Simulation summary

formula & space group & system & functional & remark & result & lab value \\
\hline
cubic Sr2SnZrO6 & No. 225 & - & PBEsol & - & average electron effective mass 0.37 m_0 & - \\
double perovskite Ba2ZnMoO6 & - & under 16 GPa pressure & optB88-vdW & - & theoretical energy gap 2.2 eV & - \\
tetragonal TiPt2Pd & No. 99 & - & PBE & - & theoretical energy gap 0.0 eV & - \\
Rb4HfPtBr12 & P-3m1 & - & PBEsol & doubtful & directional harmonic mean hole mass ⟨1/mh*⟩⁻¹ 1.443 m_0 & - \\
SrRuO3 & I4/mcm & +2.25% biaxial strain in the (001) plane & PBEsol & - & V/N 12 Å3/atom & unstrained SrRuO3 (Pnma): volume = 12.08 Å³/atom (diffraction) \\
KCdWNbO6 & F-43m & - & PET-OMat-S (machine-learned potential) & - & V/N 13 Å3/atom & - \\
CuGaBr4 & C2/m & - & PBE+D3(BJ) & - & E_form -0.7 eV per atom & - \\
LiBiO2 & R-3m & - & SevenNet-l3i5+D3(BJ) (machine-learned potential) & - & V/N 13 Å3/atom & LiBiO2 (Ibam): volume = 14.51 Å³/atom (diffraction) \\
InGaAlP3 & P63mc & - & PET-OMat-S (machine-learned potential) & - & compression modulus 70 GPa & - \\
trigonal ordered GaP0.5As0.5 & No. 156 & P3m1 atomic arrangement with 17% mixed pairs & PET-MAD-S 1.6 (machine-learned potential) & - & V/N 21 Å3/atom & - \\
tetragonal ordered CdS0.5Se0.5 & No. 115 & +3.6% shear, axes [100] and [001] & PBE+D3(BJ) & without LO-TO splitting & highest optical phonon frequency at Γ 250 cm^-1 & - \\
TiNbAlC & P-6m2 & - & PET-MAD-S 1.6 (machine-learned potential) & - & compression modulus 156 GPa & TiNbAlC (alloy, P63/mmc): bulk modulus = 183 GPa (synchrotron XRD in diamond anvil cell) \\
MoVSe4 & Pc & - & PBEsol & - & ρ_calc 6.501 g/cm3; average nearest-neighbor distance ⟨dNN⟩ 2.494 Å; lattice constant a 6.110 Å; cell parameter along the b axis 6.132 Å; c 6.403 Å; conventional-cell β 99.82 deg & - \\
NiIn3 & P63/mmc & - & PBE & - & DOS near EF (about ±0.2 eV) 0.514 states/eV per atom & - \\
monoclinic Rb2AgSbO4 & No. 11 & at the lattice parameters of Rb2AgAsO4 & vdW-DF & - & theoretical energy gap 1.0 eV & - \\
ferroelectric LiTaO3 & R3c & - & PBE & - & V/N 11 Å3/atom & volume = 10.57 Å³/atom (293 K, diffraction) \\